Simulation summary

[HISS] ZnSnSb2 (Cm): calculated band-gap energy = 0.00 eV [expt.: ZnSnSb2 (chalcopyrite, I-42d): band gap 0.4 eV (298 K)]
[SevenNet-l3i5 (machine-learned potential)] rhombohedral CdInSbSe (R3m): cell volume per atom = 33.6 Å3/atom
[PET-OMAD-S (machine-learned potential)] trigonal ScGa₄AlSb₆ (P3m1) (remark: doubtful: the cell is unstable against strain in DFT): c11 = 74.18 GPa, c12 = 33.63 GPa, c13 = 29.91 GPa, c33 = 94.39 GPa, c44 = -9.13 GPa
[WC] wurtzite BeO (P6₃mc), -2.25% [0001] uniaxial strain: cell volume per atom = 6.8 Å3/atom [expt.: unstrained BeO (P63mc): volume 6.90 Å³/atom (diffraction)]
[SevenNet-0+D3(BJ) (machine-learned potential)] monoclinic Cs₄H₄TeSSe₂ (Cm): cell volume per atom = 32.2 Å3/atom
[MS-B86bl] hexagonal IrAl₂ (P6̄2m): cell volume per atom = 14.5 Å3/atom
[PBEsol] orthorhombic Zr₆Ta₃Ir₂Rh (Cmmm), ε_biax = +0.75% in the (100) plane (remark: without LO-TO splitting): highest phonon wavenumber at q = 0 (without LO–TO splitting) = 213 cm^-1
[r²SCAN] monoclinic Zr₆Al₂GaC₃ (C2/m) (remark: without LO-TO splitting): highest phonon wavenumber at q = 0 (without LO–TO splitting) = 582 cm^-1
[LDA] orthorhombic B₄PAsSb₂ (Amm2): conduction-band effective mass = 0.31 m_e
[SevenNet-0+D3(BJ) (machine-learned potential)] Al6N5As (P31m): softest optical mode frequency at q = 0 (negative if unstable) = 149.7 cm^-1
[Stillinger-Weber (force field)] Cd2Hg2SeS3 (C2): cell volume per atom = 25.7 Å3/atom
[SevenNet-0 (machine-learned potential)] trigonal Lu₅YO₉ (P31m): c44 = 77.10 GPa, isotropic Poisson ratio (VRH) = 0.390, aggregate compressional wave velocity VP = 4.717 km/s, isotropic aggregate VS = 2.001 km/s, Debye temperature from elastic constants = 287.2 K
[PBEsol] cubic LiNbRhGa (F4̄3m) (remark: doubtful): average electronic part of the relative permittivity = 25.88, orientationally averaged refractive index in the long-wavelength limit = 5.087
[SevenNet-0 (machine-learned potential)] Li2GeSe2Te (Imm2), +3% biaxial strain in the (001) plane: cell volume per atom = 26.7 Å3/atom
[HSE06] orthorhombic Al₃NP₂ (Imm2), pressure: 15 GPa: a-axis lattice constant = 3.461 Å, b-axis lattice constant = 10.60 Å, unit-cell edge length c = 4.829 Å, theoretical density = 2.941 g/cm³, mean nearest-neighbour distance = 1.998 Å, minimum distance from N to its nearest neighbors = 1.850 Å
[PBEsol] Ta4NbW (Amm2): cell volume per atom = 17.2 Å3/atom